Calculated properties

1. tetragonal HgSnAs2 [I-42d]: hybrid DFT (HSE06) formation energy -0.08 eV atom⁻¹
2. Mg2ScAg3 [P4/mmm]: hybrid DFT (HSE06) D(E) averaged from about 0.4 eV below to about 0.4 eV above E_F 0.377 states/eV per atom
3. BiSbOS2 [P4/nmm]: r2SCAN+D3(BJ) a-axis lattice constant 3.890 Å, lattice parameter c 13.70 Å, theoretical density 6.580 g/cc, average nearest-neighbor distance 2.440 Å
4. cubic Cs2SrCdCl6 [Fm-3m]: optB88-vdW V/N 32.6 A^3/atom
5. gray selenium, +2% [0001] uniaxial strain: r2SCAN+D3(BJ) a-axis lattice constant 4.265 Å, lattice parameter c 5.121 Å, theoretical density 4.876 g/cc, average nearest-neighbor distance 2.393 Å, shortest Se–neighbor distance in the first coordination shell 2.393 Å, longest center-to-vertex distance in the Se coordination polyhedron 2.393 Å; vs measured: unstrained Se (gray, hexagonal, P3121): density = 4.809 g/cm³; unstrained Se (hexagonal A8, P3121): a = 4.366, c = 4.954 Å
6. tetragonal Rh2Pd3 [I4/mmm], at the lattice parameters of Rh2Ni3: DFT (r2SCAN) theoretical VBM–CBM gap 0.00 eV
7. BaSr3ZnCd [Amm2]: DFT (r2SCAN) formation energy -0.18 eV atom⁻¹
8. monoclinic YLuCo2 [Pm]: SevenNet-l3i5 (machine-learned potential) highest Γ-point phonon frequency of the simulation cell 194.9 cm^-1, mixing energy relative to YCo and LuCo in the Cmcm structure 4.320 meV per atom
9. monoclinic LuBrI2 [P21/m], (010)-plane biaxial strain: -0.75%: DFT (LDA) theoretical VBM–CBM gap 2.31 eV
10. ε-dititanium nitride [P42/mnm]: DFT (PBEsol) softest optical mode frequency at q = 0 (negative if unstable) 78.64 cm^-1
11. orthorhombic Sc2InAlN4 [Cmmm]: DFT (r2SCAN) a-axis lattice constant 6.298 Å, cell length b 8.931 Å, lattice parameter c 3.129 Å, theoretical density 5.430 g/cc, average nearest-neighbor distance 2.174 Å, shortest Sc–neighbor distance in the first coordination shell 2.221 Å
12. hexagonal NbNi2Al [P63/mmc]: DFT (PBEsol) second-order elastic constant C33 375.2 GPa, second-order elastic constant C44 74.96 GPa, ν_VRH 0.299, aggregate compressional wave velocity V_P 6.553 km/s, transverse sound velocity v_t of the polycrystalline aggregate 3.509 km/s, Debye temperature from elastic constants 492.9 K; vs measured: NbNi2Al (Heusler, Fm-3m): Debye temperature = 300 K
13. rhombohedral InWN3 [R3c]: DFT (PBEsol) (remark: without LO-TO splitting) maximum zone-center phonon frequency (no LO-TO splitting) 927 cm^-1
14. orthorhombic AuAlS2 [Pccm]: MACE-MPA-0+D3(BJ) (machine-learned potential) formation energy -0.73 eV atom⁻¹
15. cubic LiRhNiIn [F-43m]: DFT (PBEsol) V/N 13.8 A^3/atom
16. tetragonal Cs2N3I [P4/mbm]: hybrid DFT (HSE06) CBM effective mass 0.66 mₑ
17. hexagonal CoAl2Si [P63/mmc]: hybrid DFT (HSE06) (remark: doubtful: the cell is unstable against strain in DFT) second-order elastic constant C11 190.1 GPa, second-order elastic constant C12 239.0 GPa, second-order elastic constant C13 72.02 GPa, second-order elastic constant C33 256.0 GPa, second-order elastic constant C44 70.82 GPa
18. rhombohedral PdCo3Si4 [R3]: DFT (PBEsol) (remark: without LO-TO splitting) maximum zone-center phonon frequency (no LO-TO splitting) 411 cm^-1
19. rhombohedral ZnHfO3 [R3c]: CHGNet 0.3.0 (machine-learned potential) V/N 11.8 A^3/atom
20. tetragonal ZrTiNi [P4/nmm], at the lattice parameters of ZrTiPd: HSE03 D(E) averaged from about 0.2 eV below to about 0.2 eV above E_F 0.829 states/eV per atom
21. hexagonal Hf2Se (dihafnium selenide) [P63/mmc]: HISS softest optical mode frequency at q = 0 (negative if unstable) 77.20 cm^-1
22. Mg3Ga2O6 [R3m]: WC directional harmonic mean hole mass ⟨1/m_h*⟩⁻¹ 2.422 mₑ
23. La5SbP4 [Immm]: DFT (r2SCAN) formation energy -1.73 eV atom⁻¹
24. monoclinic Sr2SnS4 [P21/m]: DFT (LDA) theoretical E_g^dir 1.770 eV
25. ZnHg2SeTe2 [P3m1]: DFT (LDA) V/N 29.5 A^3/atom
26. monoclinic La4NiPt3Si4 [C2], 1 GPa: DFT (PBEsol) D(E) averaged from about 0.4 eV below to about 0.4 eV above E_F 0.702 states/eV per atom
27. rhombohedral CdZn3Se3Te [R3m]: mBEEF theoretical E_g^dir 1.154 eV
28. hcp elemental silver [P63/mmc]: DFT (LDA) V/N 16.1 A^3/atom; vs measured: volume = 17.81 Å³/atom (diffraction)
29. C15b MgCu4Sn, (001)-plane biaxial strain: -2%: PET-OMAD-S (machine-learned potential) V/N 13.8 A^3/atom
30. CsVF3 [Pm-3m]: HISS bulk elastic modulus 73 GPa
31. cubic WO3 (tungstic oxide) [Im-3]: DFT (r2SCAN) (remark: without LO-TO splitting) maximum zone-center phonon frequency (no LO-TO splitting) 1025 cm^-1
32. VNb2C2 [R-3m]: DFT (PBEsol) softest optical mode frequency at q = 0 (negative if unstable) 133.6 cm^-1, phonon contribution to the basal-plane electrical resistivity at 300 K 18.32 μΩ·cm, c-axis resistivity due to electron-phonon scattering at 300 K 15.46 μΩ·cm, electron-phonon coupling strength λ 0.367, mean free path of electrons at 300 K 7.972 nm